DFT results

BaCu2Bi4 (space group Cmmm), constrained to the BaAu2Bi4 lattice by r2SCAN+D3(BJ) → mean distance to the nearest neighbour 2.887 Å, mean distance from the Cu site to its 5 nearest neighbours 2.811 Å
In4BNP4 (space group R3m), -3.6% [0001] uniaxial strain, lateral dimensions fixed by PET-OMat-S+D3(BJ) (machine-learned potential) → energy relative to the unstrained cell 15.78 meV/atom, uniaxial stress, positive in tension -6.991 GPa
Ti4MoIr3 (space group I4/mmm) by rev-vdW-DF2 → formation energy -0.80 eV per atom
Cu2ZrTe3 (space group P21/m) by LDA → volume 24.2 Å³ per atom
ordered Hg0.375Zn0.625S0.75Te0.25 (space group P3m1), uniaxial [0001] strain of -0.5% by r2SCAN → volume 24.1 Å³ per atom
TaCoSe5 (space group Cmcm), +0.75% uniaxial strain along [100] by HISS → calculated band gap 0.00 eV
ordered Mg0.4Hg0.6S (space group I-4m2) by PBEsol+D3(BJ) (remark: doubtful: it relaxed to a cell whose proportions differ from the given one's by over 8%) → formation energy -0.91 eV per atom
CrCo2Ge Heusler alloy, (110) in-plane biaxial strain of -1.5% by PBEsol → volume 11.1 Å³ per atom
FeCo10Ni (space group Pmm2), at a pressure of 20 GPa by LDA → density of states within about 0.4 eV of the Fermi level 1.438 states/eV per atom, spin polarisation near the Fermi level 5.78 %, largest spin moment on one atom 1.488 μB
AuCu2Sn4 (space group C2/m) by PBEsol → formation energy -0.08 eV per atom
C10H8N2S2 (space group P21/c), at a pressure of 4 GPa by r2SCAN+D3(BJ)-ATM → volume 8.9 Å³ per atom [lab value: C10H8N2S2 (P21/c) at ambient pressure: volume = 10.94 Å³/atom (153 K, diffraction)]
Ta2Nb2SiC2 (space group R3m), +2.4% biaxial strain in the (0001) plane by PBEsol (remark: doubtful) → energy relative to the unstrained cell 13.54 meV/atom
HfTi2SiO8 (space group Pmmn) by GAM → mean electron effective mass 1.66 electron masses
HfTaW6S12Se4 (space group Imm2), at a pressure of 0.5 GPa by r2SCAN+D3(BJ) → lattice constant a 3.247 Å, lattice constant b 49.83 Å, lattice constant c 5.621 Å, density 7.901 g/cm³, mean distance to the nearest neighbour 2.455 Å, shortest distance from Se to its first shell of neighbours 2.548 Å
C17H15NO4 (space group P1) by MS-PBEl (remark: doubtful: it includes the strain energy of another functional's geometry) → formation energy -0.12 eV per atom
CaCu3PdZn2 (space group Fmm2), (001) in-plane biaxial strain of +1.6% by r2SCAN → lattice constant a 5.083 Å, lattice constant b 9.427 Å, lattice constant c 8.991 Å, density 7.214 g/cm³, mean distance to the nearest neighbour 2.544 Å, shortest distance from Pd to its first shell of neighbours 2.557 Å
V5Ir4Pd (space group P4/mmm), constrained to the Nb5Ir4Pd lattice by optPBE-vdW → density of states within about 0.2 eV of the Fermi level 1.378 states/eV per atom
CuMg3O4 (space group R-3m), on the lattice of CdMg3O4 by MS-PBEl → calculated band gap 0.00 eV
HfTiP (space group P-62m), -1% uniaxial strain along [11-20] by PBEsol → density of states within about 0.2 eV of the Fermi level 0.835 states/eV per atom, energy relative to the unstrained cell 1.263 meV/atom, uniaxial stress, positive in tension -2.506 GPa
K2SrCdSb2 (space group P-4m2), on the lattice of Rb2SrCdSb2 by LDA → calculated band gap 0.35 eV
α-Ga2O3 (space group R-3c) by rSCAN → mean electron effective mass 0.24 electron masses [lab value: Ga2O3 (alpha (corundum, rhombohedral), R-3c): electron mass = 0.316 m_e (film, along c, infrared ellipsometry)]
MoSe2 (space group P42/mnm) by HLE17 → density of states within about 0.2 eV of the Fermi level 0.820 states/eV per atom
C7H10NO5P (space group P-1) by PET-OMAD-S+D3(BJ) (machine-learned potential) → lowest optical phonon at the zone centre (negative if imaginary) 44.08 cm⁻¹
ZnIn2 (space group Fm-3m) by r2SCAN → density of states within about 0.2 eV of the Fermi level 0.347 states/eV per atom, shear modulus (Hill average) 15.16 GPa, Young's modulus (Hill average) 41.30 GPa, elastic constant C11 71.97 GPa, elastic constant C12 38.96 GPa, elastic constant C44 14.32 GPa
IrTe6Br3 (space group R-3c), +1.5% uniaxial strain along [0001] by r2SCAN+rVV10 → calculated smallest direct gap 1.362 eV
ordered Al0.8Ga0.2N (space group I-4) by DD-r2SCANH → calculated smallest direct gap 5.773 eV
RbCrSe2O8 (space group P-3), spins up-up-down by TASK → largest spin moment on one atom 3.004 μB
CoPtCu6 (space group P-6m2), on the lattice of CoPtNi6 by r2SCAN+rVV10 → density of states within about 0.2 eV of the Fermi level 0.519 states/eV per atom, spin polarisation near the Fermi level -39.06 %, largest spin moment on one atom 1.848 μB
Rb2PdSSe (space group C2/m), C2/m ordered phase, 50% dissimilar pairs by HSE06 → density 4.572 g/cm³, mean distance to the nearest neighbour 2.825 Å, lattice constant a 13.47 Å, lattice constant b 10.06 Å, lattice constant c 8.398 Å, β of the conventional cell 97.62 °
CdAt2 (space group I-42d) by PET-MAD-S 1.6 (machine-learned potential) (remark: doubtful: it relaxed to a cell whose proportions differ from the given one's by over 8%; without LO-TO splitting) → highest zone-center phonon frequency 131 cm⁻¹
WGe2 (space group I4/mmm), +1.2% biaxial strain in the (001) plane by MS0 → density of states within about 0.2 eV of the Fermi level 0.235 states/eV per atom, mean Fermi velocity 4.453 10⁵ m/s, energy relative to the unstrained cell 4.966 meV/atom, mean in-plane stress, positive in tension 5.013 GPa
C3H12GaN (space group R3m), at a pressure of 6 GPa by r2SCAN+D3(BJ) → volume 7.0 Å³ per atom [lab value: C3H12GaN (R3m) at ambient pressure: volume = 9.78 Å³/atom (150 K, diffraction)]